First-principles data

* Na6OS2 (No. 164): HSE06 mean atomic volume 18.4 Å³/atom
* Ge5Si (P21): PBEsol mean atomic volume 20.0 Å³/atom
* cubic ReO3 (Pm-3m), +1.5% uniaxial strain along [111]: PBEsol mean atomic volume 13.2 Å³/atom [experimental value: unstrained ReO3 (Pm-3m): volume = 13.02 Å³/atom (diffraction)]
* MoN2 (No. 187), -1% isotropic strain within the (0001) plane: B1WC mean atomic volume 9.1 Å³/atom
* HfTi3Si2C6 (P3m1): r2SCAN mean atomic volume 12.6 Å³/atom
* Tl2HSI (No. 99): r2SCAN mean atomic volume 30.0 Å³/atom
* TaNb3CN3 (No. 99): PET-OMat-S (machine-learned potential) mean atomic volume 11.1 Å³/atom
* TiMo2Al9 (No. 69): PET-OMat-S (machine-learned potential) mean atomic volume 15.3 Å³/atom
* elpasolite Cs2LiLuCl6: LDA mean atomic volume 25.5 Å³/atom
* Au5Ag (Cmmm), -0.5% uniaxial strain along [010]: HSE06 mean atomic volume 17.5 Å³/atom
* Al2PSb (No. 26): PET-MAD-S 1.6 (machine-learned potential) mean atomic volume 24.7 Å³/atom
* KTaF6 (No. 225): PBEsol mean atomic volume 23.4 Å³/atom
* NaAlS2 (No. 115): r2SCAN mean atomic volume 22.7 Å³/atom
* LaSn (P21/m): r2SCAN mean atomic volume 32.3 Å³/atom
* SnHgZn3S3Te2 (No. 8): r2SCAN mean atomic volume 25.9 Å³/atom
* Ba2N2Cl (No. 15): r2SCAN mean atomic volume 23.7 Å³/atom
* Zn4Sb2IBr (I-4): r2SCAN mean atomic volume 29.7 Å³/atom
* Sc3HfAl2C2 (P3m1): r2SCAN mean atomic volume 17.3 Å³/atom
* Ca3SiO (No. 74), uniaxially strained by -3.6% along [010]: PET-MAD-S 1.6 (machine-learned potential) mean atomic volume 20.3 Å³/atom [experimental value: unstrained Ca3SiO (Pnma): volume = 20.98 Å³/atom (diffraction)]
* KCdF2Br (P4/mmm): LDA mean atomic volume 20.9 Å³/atom
* Si2GeSn (No. 160), under 2 GPa pressure: OFR2 mean atomic volume 23.2 Å³/atom
* Cd2HgBe2S5 (No. 160): HSE06 mean atomic volume 20.8 Å³/atom
* Na4LiI5 (No. 166): MACE-MPA-0 (machine-learned potential) mean atomic volume 33.4 Å³/atom
* Y2O2Se (No. 164), uniaxially strained by -1% along [11-20]: PET-OMAD-S (machine-learned potential) mean atomic volume 16.8 Å³/atom
* Pb2SnS2Te (No. 164), uniaxially strained by +2.4% along [0001]: PBEsol mean atomic volume 27.5 Å³/atom
* AgF3 (P6322): MACE-MPA-0 (machine-learned potential) mean atomic volume 14.7 Å³/atom
* RbCsIn2Se4 (No. 187): r2SCAN mean atomic volume 29.7 Å³/atom
* ZrSnO4 (No. 65), under 8 GPa pressure: LDA mean atomic volume 11.7 Å³/atom
* BiInO3 (Pna21), +2.4% biaxial strain in the (001) plane: PBEsol mean atomic volume 14.2 Å³/atom [experimental value: unstrained BiInO3 (Pna21): volume = 13.99 Å³/atom (diffraction)]
* orthorhombic Sb2Se3 (Pnma), -1% uniaxial strain along [001]: rVV10 mean atomic volume 28.8 Å³/atom [experimental value: unstrained Sb2Se3 (Pnma): volume = 27.09 Å³/atom (diffraction)]
* NaBeAs (No. 194): PET-OMat-S+D3(BJ) (machine-learned potential) mean atomic volume 17.9 Å³/atom [experimental value: volume = 18.85 Å³/atom (diffraction)]
* epsilon-Au3In, +1.5% isotropic strain within the (001) plane: MACE-MPA-0 (machine-learned potential) mean atomic volume 19.2 Å³/atom [experimental value: unstrained Au3In (Pmmn): volume = 17.98 Å³/atom (diffraction)]